{"compound": "MgSr3O4", "space_group": "Pm-3m, No. 221", "method": "PBE+D3(BJ)", "polycrystalline shear modulus in the Voigt-Reuss-Hill approximation [GPa]": 64.53, "VRH-averaged elastic modulus E [GPa]": 158.8, "Poisson's ratio from the Hill-averaged bulk and shear moduli": 0.230, "isotropic aggregate V_P [km s⁻¹]": 6.293, "transverse elastic wave velocity in the polycrystal [km s⁻¹]": 3.726, "elastic-constant Debye temperature T_D [K]": 490.9}
{"compound": "TaTiB2", "space_group": "P4/mmm, No. 123", "method": "MACE-MPA-0 (machine-learned potential)", "polycrystalline shear modulus in the Voigt-Reuss-Hill approximation [GPa]": 145.4, "VRH-averaged elastic modulus E [GPa]": 362.0, "elastic stiffness constant C11 [GPa]": 421.7, "elastic stiffness constant C12 [GPa]": 206.0, "elastic stiffness constant C13 [GPa]": 80.96, "elastic stiffness constant C33 [GPa]": 551.5}
{"compound": "macedonite (TiPbO3)", "system": "at 5 GPa", "experiment": "TiPbO3 (P4mm) at ambient pressure: Young's modulus = 81 GPa (298 K), C11 = 235 GPa (single crystal, Brillouin scattering), C12 = 101 GPa (single crystal, Brillouin scattering), C33 = 60 GPa (single crystal, Brillouin scattering); TiPbO3 (tetragonal, P4mm) at ambient pressure: C13 = 70 GPa", "method": "PET-OMAD-S (machine-learned potential)", "polycrystalline shear modulus in the Voigt-Reuss-Hill approximation [GPa]": 67.93, "VRH-averaged elastic modulus E [GPa]": 175.9, "elastic stiffness constant C11 [GPa]": 295.9, "elastic stiffness constant C12 [GPa]": 121.8, "elastic stiffness constant C13 [GPa]": 102.3, "elastic stiffness constant C33 [GPa]": 142.2}
{"compound": "Nb3ZrC4", "space_group": "Pmmm, No. 47", "method": "PET-MAD-S 1.6 (machine-learned potential)", "polycrystalline shear modulus in the Voigt-Reuss-Hill approximation [GPa]": 174.9, "VRH-averaged elastic modulus E [GPa]": 431.5, "Poisson's ratio from the Hill-averaged bulk and shear moduli": 0.233, "isotropic aggregate V_P [km s⁻¹]": 8.222, "transverse elastic wave velocity in the polycrystal [km s⁻¹]": 4.848, "elastic-constant Debye temperature T_D [K]": 705.4}
{"compound": "AlSb", "space_group": "F-43m", "experiment": "shear modulus = 31.9 GPa, Young's modulus = 83 GPa (polycrystal, 298 K), C11 = 89.4 GPa (cubic ZnS structure), C12 = 43.41 GPa (zinc blende, 300 K), C44 = 41.6 GPa (cubic ZnS structure), Poisson's ratio = 0.33 (zincblende)", "method": "DFT (PBEsol)", "polycrystalline shear modulus in the Voigt-Reuss-Hill approximation [GPa]": 28.78, "VRH-averaged elastic modulus E [GPa]": 73.30, "elastic stiffness constant C11 [GPa]": 80.53, "elastic stiffness constant C12 [GPa]": 40.60, "elastic stiffness constant C44 [GPa]": 36.78, "Poisson's ratio from the Hill-averaged bulk and shear moduli": 0.273}
{"compound": "NaLiS", "space_group": "F-43m", "method": "PET-OMAD-S (machine-learned potential)", "polycrystalline shear modulus in the Voigt-Reuss-Hill approximation [GPa]": 11.57, "VRH-averaged elastic modulus E [GPa]": 31.87, "maximum zone-centre phonon frequency ω_max of the modelled cell [1/cm]": 350.7, "enthalpy of mixing ΔH_mix from the Fm-3m end members Li2S and Na2S [meV per atom]": 74.32, "Poisson's ratio from the Hill-averaged bulk and shear moduli": 0.378, "isotropic aggregate V_P [km s⁻¹]": 5.766}
{"compound": "AlB2P2As", "space_group": "I-4m2, No. 119", "method": "PET-OMAD-S (machine-learned potential)", "polycrystalline shear modulus in the Voigt-Reuss-Hill approximation [GPa]": 72.46, "VRH-averaged elastic modulus E [GPa]": 181.1, "elastic stiffness constant C11 [GPa]": 222.7, "elastic stiffness constant C12 [GPa]": 43.80, "elastic stiffness constant C13 [GPa]": 81.82, "elastic stiffness constant C33 [GPa]": 230.7}
{"compound": "AlGaBP3", "space_group": "P3m1, No. 156", "method": "PET-OMat-S (machine-learned potential)", "polycrystalline shear modulus in the Voigt-Reuss-Hill approximation [GPa]": 57.45, "VRH-averaged elastic modulus E [GPa]": 143.4, "elastic stiffness constant C11 [GPa]": 164.9, "elastic stiffness constant C12 [GPa]": 49.48, "elastic stiffness constant C13 [GPa]": 51.01, "elastic stiffness constant C33 [GPa]": 228.2}
{"compound": "Al3Cu", "space_group": "Pm-3m, No. 221", "method": "PET-OMAD-S (machine-learned potential)", "polycrystalline shear modulus in the Voigt-Reuss-Hill approximation [GPa]": 33.77, "VRH-averaged elastic modulus E [GPa]": 89.42, "elastic stiffness constant C11 [GPa]": 138.4, "elastic stiffness constant C12 [GPa]": 57.70, "elastic stiffness constant C44 [GPa]": 29.98, "Poisson's ratio from the Hill-averaged bulk and shear moduli": 0.324}
{"compound": "NbTaC", "space_group": "P3m1, No. 156", "method": "PET-OMat-S (machine-learned potential)", "polycrystalline shear modulus in the Voigt-Reuss-Hill approximation [GPa]": 101.5, "VRH-averaged elastic modulus E [GPa]": 264.0, "elastic stiffness constant C11 [GPa]": 401.6, "elastic stiffness constant C12 [GPa]": 113.8, "elastic stiffness constant C13 [GPa]": 132.7, "elastic stiffness constant C33 [GPa]": 419.2}
{"compound": "C15 Ni2Sc", "method": "PET-OMAD-S (machine-learned potential)", "polycrystalline shear modulus in the Voigt-Reuss-Hill approximation [GPa]": 69.98, "VRH-averaged elastic modulus E [GPa]": 180.9, "elastic stiffness constant C11 [GPa]": 216.2, "elastic stiffness constant C12 [GPa]": 110.3, "elastic stiffness constant C44 [GPa]": 84.34, "Poisson's ratio from the Hill-averaged bulk and shear moduli": 0.293}
{"compound": "pyrite-type RuS2", "method": "DFT (PBEsol)", "polycrystalline shear modulus in the Voigt-Reuss-Hill approximation [GPa]": 132.4, "VRH-averaged elastic modulus E [GPa]": 324.6, "elastic stiffness constant C11 [GPa]": 448.3, "elastic stiffness constant C12 [GPa]": 71.66, "elastic stiffness constant C44 [GPa]": 104.3}
{"compound": "Ta3VN4", "space_group": "P-6m2, No. 187", "method": "r2SCAN meta-GGA", "polycrystalline shear modulus in the Voigt-Reuss-Hill approximation [GPa]": 254.6, "VRH-averaged elastic modulus E [GPa]": 615.1, "elastic stiffness constant C11 [GPa]": 664.8, "elastic stiffness constant C12 [GPa]": 197.4, "elastic stiffness constant C13 [GPa]": 143.3, "elastic stiffness constant C33 [GPa]": 872.8}
{"compound": "Hg2SeTe", "space_group": "R3m", "method": "PET-OMAD-S (machine-learned potential)", "polycrystalline shear modulus in the Voigt-Reuss-Hill approximation [GPa]": 12.30, "VRH-averaged elastic modulus E [GPa]": 33.79, "elastic stiffness constant C11 [GPa]": 65.81, "elastic stiffness constant C12 [GPa]": 35.04, "elastic stiffness constant C13 [GPa]": 30.99, "elastic stiffness constant C33 [GPa]": 73.75}
{"compound": "HfTiCN", "space_group": "P4/mmm, No. 123", "method": "PET-OMAD-S (machine-learned potential)", "polycrystalline shear modulus in the Voigt-Reuss-Hill approximation [GPa]": 176.2, "VRH-averaged elastic modulus E [GPa]": 429.1, "elastic stiffness constant C11 [GPa]": 500.4, "elastic stiffness constant C12 [GPa]": 188.7, "elastic stiffness constant C13 [GPa]": 94.57, "elastic stiffness constant C33 [GPa]": 527.7}
{"compound": "PdNi3Sc4Sb4", "space_group": "P-43m, No. 215", "method": "DFT (PBEsol)", "polycrystalline shear modulus in the Voigt-Reuss-Hill approximation [GPa]": 65.18, "VRH-averaged elastic modulus E [GPa]": 164.1, "maximum zone-centre phonon frequency ω_max of the modelled cell [1/cm]": 262.8, "enthalpy of mixing ΔH_mix from the F-43m end members ScNiSb and ScPdSb [meV per atom]": 8.394, "Poisson's ratio from the Hill-averaged bulk and shear moduli": 0.259, "isotropic aggregate V_P [km s⁻¹]": 5.380}
{"compound": "Ta4AsP3", "space_group": "C2, No. 5", "method": "PET-OMAD-S (machine-learned potential)", "polycrystalline shear modulus in the Voigt-Reuss-Hill approximation [GPa]": 104.3, "VRH-averaged elastic modulus E [GPa]": 265.9, "maximum zone-centre phonon frequency ω_max of the modelled cell [1/cm]": 401.6, "enthalpy of mixing ΔH_mix from the I41md end members TaP and TaAs [meV per atom]": 9.282, "Poisson's ratio from the Hill-averaged bulk and shear moduli": 0.275, "isotropic aggregate V_P [km s⁻¹]": 5.369}
{"compound": "ZrHf2CN2", "space_group": "P3m1, No. 156", "method": "PET-OMat-S (machine-learned potential)", "polycrystalline shear modulus in the Voigt-Reuss-Hill approximation [GPa]": 151.5, "VRH-averaged elastic modulus E [GPa]": 372.8, "elastic stiffness constant C11 [GPa]": 431.4, "elastic stiffness constant C12 [GPa]": 126.7, "elastic stiffness constant C13 [GPa]": 140.0, "elastic stiffness constant C33 [GPa]": 398.9}
{"compound": "AlScYN3", "space_group": "P3m1, No. 156", "method": "SevenNet-l3i5 (machine-learned potential)", "polycrystalline shear modulus in the Voigt-Reuss-Hill approximation [GPa]": 92.46, "VRH-averaged elastic modulus E [GPa]": 236.8, "elastic stiffness constant C11 [GPa]": 301.5, "elastic stiffness constant C12 [GPa]": 131.6, "elastic stiffness constant C13 [GPa]": 94.87, "elastic stiffness constant C33 [GPa]": 376.6}
{"compound": "zinc-blende SiGe", "space_group": "F-43m", "method": "PET-OMAD-S (machine-learned potential)", "polycrystalline shear modulus in the Voigt-Reuss-Hill approximation [GPa]": 46.31, "VRH-averaged elastic modulus E [GPa]": 115.7, "elastic stiffness constant C11 [GPa]": 121.0, "elastic stiffness constant C12 [GPa]": 54.57, "elastic stiffness constant C44 [GPa]": 57.87, "maximum zone-centre phonon frequency ω_max of the modelled cell [1/cm]": 402.9}
{"compound": "Al4As3P", "space_group": "P-43m", "method": "GFN1-xTB (tight binding)", "polycrystalline shear modulus in the Voigt-Reuss-Hill approximation [GPa]": 30.47, "VRH-averaged elastic modulus E [GPa]": 79.60, "maximum zone-centre phonon frequency ω_max of the modelled cell [1/cm]": 386.3, "enthalpy of mixing ΔH_mix from the F-43m end members AlAs and AlP [meV per atom]": -20.06, "Poisson's ratio from the Hill-averaged bulk and shear moduli": 0.306, "estimated Vickers hardness (empirical correlation) [GPa]": 4.600}
{"compound": "Mo3Cr", "space_group": "Fm-3m, No. 225", "method": "PET-OMAD-S (machine-learned potential)", "polycrystalline shear modulus in the Voigt-Reuss-Hill approximation [GPa]": 88.01, "VRH-averaged elastic modulus E [GPa]": 236.8, "maximum zone-centre phonon frequency ω_max of the modelled cell [1/cm]": 243.9, "mixing energy relative to Cr and Mo in the Im-3m structure [meV per atom]": 55.43, "Poisson's ratio from the Hill-averaged bulk and shear moduli": 0.346, "isotropic aggregate V_P [km s⁻¹]": 6.161}
{"compound": "Ga2InN3", "space_group": "P3m1, No. 156", "method": "DFT (PBEsol)", "polycrystalline shear modulus in the Voigt-Reuss-Hill approximation [GPa]": 79.67, "VRH-averaged elastic modulus E [GPa]": 205.6, "elastic stiffness constant C11 [GPa]": 286.6, "elastic stiffness constant C12 [GPa]": 102.4, "elastic stiffness constant C13 [GPa]": 87.48}
{"compound": "BN", "space_group": "P-6m2, No. 187", "system": "at 3 GPa", "experiment": "BN (cubic, F-43m) at ambient pressure: shear modulus = 405 GPa (polycrystal, 298 K); BN (phase not stated) at ambient pressure: Young's modulus = 33.8 GPa (ceramic, 298 K, perpendicular to grain)", "method": "rev-vdW-DF2", "polycrystalline shear modulus in the Voigt-Reuss-Hill approximation [GPa]": 107.1, "VRH-averaged elastic modulus E [GPa]": 264.0, "elastic stiffness constant C11 [GPa]": 949.8, "elastic stiffness constant C12 [GPa]": 223.6, "elastic stiffness constant C13 [GPa]": 2.56}